First-principles data

Cu2ZrP2 in P-3m1, No. 164 by vdW-DF-C09 => calculated bandgap 0.00 eV
Pb2Si2GeC3 in Fmm2 by optB88-vdW => calculated bandgap 0.00 eV
HfRhGe in P-62m by PBEsol => calculated bandgap 0.00 eV
Na2Zn2CSe in P4mm, No. 99 by PW91 => calculated bandgap 0.55 eV
Cs4H4SeS3O16 in P1 by PBE0@PBE => calculated bandgap 6.98 eV
SnBi2Se2Te2 in R3m, No. 160, nanosheet, layer number N = 1 by rev-vdW-DF2 => calculated bandgap 0.23 eV
pyrite-type SnO2 in Pa-3, No. 205 by HSE06 => calculated bandgap 2.41 eV; vs observed: SnO2 (phase not stated): band gap = 3.5 eV (before swift heavy ion irradiation)
ordered W0.25Mo0.75S2 in Pm, No. 6 by HSE06@PBE => calculated bandgap 1.27 eV
2H-SiC in P63mc by r²SCAN+D4 => calculated bandgap 2.66 eV; vs observed: band gap = 3.33 eV (2H, indirect)
LiInF4(010) slab in Pbcn, No. 60, 5.9 Å thick film by PBEsol => calculated bandgap 4.64 eV
Sb2Se2Te in R-3m, No. 166, nanosheet, thickness of 2 layers by HSE06 (remark: doubtful: the k-points may have missed a band edge, or a crossing of bands) => calculated bandgap 0.90 eV
AgCuNiSn, film, in (110) orientation,, thickness ~9 Å, Au replacing the outermost Sn atoms by PBE => calculated bandgap 0.00 eV
SnHf2Se6, sheet by PBEsol => calculated bandgap 0.38 eV
GeSb2Te4(10-11) slab in R-3m, No. 166, 11.0 Å thick film by r²SCAN => calculated bandgap 0.00 eV
rh-In2O3(0001) slab, 19.3 Å thick film by PBE => calculated bandgap 1.22 eV; vs observed: bulk In2O3 (corundum (α), R-3c): optical gap = 3.7 eV
Pt2NiCuAl5(11-20) slab in P3m1, No. 156, 8.1 Å thick film by PBEsol => calculated bandgap 0.00 eV
orthorhombic perovskite YScO3 by HSEsol => calculated bandgap 6.31 eV; vs observed: YScO3 (phase not stated): band gap = 5.8 eV (film, co-sputtered on Ge)
ZrIr3, film, in (111) orientation,, thickness ~9 Å, Cd replacing the outermost Ir atoms by PBE => calculated bandgap 0.00 eV
ordered In0.5Ga0.5Se(110) slab in P4/mmm, No. 123, 11.3 Å thick film by PBE => calculated bandgap 0.00 eV
WMo2, (110) film, about 9 Å thick, with Re for the outermost Mo by LDA => calculated bandgap 0.00 eV
In2Ga2SbP3 in Cmm2, No. 35 by LDA (remark: doubtful: the gap is so narrow that the bands may be crossed or inverted) => calculated bandgap 0.02 eV
HfTaTi2O8 in Cmm2, No. 35 by PBEsol => calculated bandgap 0.00 eV
ordered W0.5Mo0.5Se2 in Cc, No. 9, nanosheet, layer number N = 1 by PBE+D3(BJ) => calculated bandgap 1.59 eV; vs observed: W0.5Mo0.5Se2 (monolayer, P63/mmc): optical gap = 1.65 eV (monolayer, 12 K, photoluminescence)
C15 ZrZn2 in Fd-3m, No. 227 by r²SCAN => calculated bandgap 0.00 eV; vs observed: band gap = 0 eV (a metal, no gap)